In experiments on MgCr2O4 (Fd-3m), the volume is 10.32 Å³/atom (293 K, diffraction). Calculations on MgCr2O4 in Fd-3m with MS2 yield a volume of 10.3 Å^3/atom.